Computed values

With r²SCANh, we obtain for rhombohedral ZnIn2TiO6 (space group R3) a calculated smallest direct gap of 4.011 eV.
Calculations on orthorhombic B4PAs2Sb (space group Pmm2) (biaxially strained by +0.5% in the (100) plane) with ωB97X yield a calculated smallest direct gap of 5.999 eV.
With HSE06, we obtain for 2H-molybdenum ditelluride (at 3 gigapascals) a calculated smallest direct gap of 1.490 eV. When MoTe2 (P63/mmc) at ambient pressure is measured, the smallest direct gap is 1.06 eV (spectroscopic ellipsometry).
Calculations on Ga4AlAs3Sb2 (space group R3m) (-1.2% biaxial strain in the (10-10) plane) with HISS yield a calculated smallest direct gap of 0.783 eV, a ΔE vs. the undeformed cell of 3.501 meV per atom and a mean in-plane stress σ∥ (positive = tensile) of -1.907 GPa.
With M08-SO, we obtain for Hf2ZrSnSe8 (space group P3m1) (+3.6% shear strain between [11-20] and [0001]) a calculated smallest direct gap of 3.653 eV.
With Hartree-Fock, we obtain for rhombohedral RbPt2Se3 (space group R-3m) (remark: doubtful: it relaxed to a cell whose proportions differ from the given one's by over 8%) a calculated smallest direct gap of 7.531 eV.
Calculations on AgHg2AlTe4 (space group I-42m) with OFR2 yield a calculated smallest direct gap of 0.343 eV.
Calculations on tetragonal In5Ga2P7 (space group I-4m2) with AK13 yield a calculated smallest direct gap of 1.810 eV.
With evGW@r²SCAN, we obtain for tetragonal Al3NAs2 (space group I-4m2) a calculated smallest direct gap of 1.309 eV.
Calculations on rhombohedral Sn3CdSSe3 (space group R3m) (lattice fixed to that of Pb3CdSSe3) with HSE06 (remark: doubtful: a control may not isolate what it is meant to, or may not be quite as described) yield a calculated smallest direct gap of 0.792 eV.
With HSE06, we obtain for CaPdO3 (space group P6322) a calculated smallest direct gap of 3.560 eV.
With rev-vdW-DF2, we obtain for NaCl-type barium oxide (+2.4% strain along the [001] axis, no transverse cell relaxation) a calculated smallest direct gap of 2.054 eV. In experiments on unstrained BaO (NaCl type, Fm-3m), the smallest direct gap is 3.98 eV (single crystal, 2 K, direct gap at X point).
With r2SCAN, we obtain for cubic Ba4Te3O (space group Pm-3m) a calculated smallest direct gap of 1.261 eV.
Calculations on tetragonal ordered In0.4Ga0.2Al0.4As (space group I-4m2) with HSE06 yield a calculated smallest direct gap of 1.319 eV.
With DD-r²SCANH+SOC, we obtain for Ag2ZnSiS4 (space group Pc) (+3% biaxial strain in the (010) plane) a calculated smallest direct gap of 3.369 eV. In experiments on unstrained Ag2ZnSiS4 (Pc), the optical gap is 3.28 eV (at an unstated temperature, by diffuse reflectance spectroscopy).
Calculations on tetragonal ordered In0.4Al0.6As (space group I-4m2) with LDA yield a calculated smallest direct gap of 0.848 eV.
With PBEsol+U+D3(BJ), we obtain for tetragonal LiSr2CuO4 (space group P4/mmm) (remark: doubtful: the gap is so narrow that the bands may be crossed or inverted) a calculated smallest direct gap of 0.883 eV.
With evGW0@r²SCAN, we obtain for Mg2Cd2SeTe3 (space group Fmm2) a calculated smallest direct gap of 2.656 eV.
With r²SCAN+D4, we obtain for monoclinic RbKAuBi (space group P2_1/m) a calculated smallest direct gap of 1.225 eV.
Calculations on InB3P4 (space group P-4m2) with HISS yield a calculated smallest direct gap of 0.997 eV.
With HSE06, we obtain for orthorhombic Zn2ZrO4 (space group Imma) a calculated smallest direct gap of 4.351 eV.
Calculations on tetragonal Li5PO (space group P4/mmm) with HSE06 yield a calculated smallest direct gap of 2.142 eV and a hole effective mass mh* harmonically averaged over directions of 0.376 m₀.
With CAM-B3LYP, we obtain for In5Sb3Te3 (space group Pmm2) a calculated smallest direct gap of 3.053 eV.
With HSE06, we obtain for monoclinic MgRuSi2O6 (space group C2/m) a calculated smallest direct gap of 3.047 eV and a hole effective mass mh* harmonically averaged over directions of 2.328 m₀.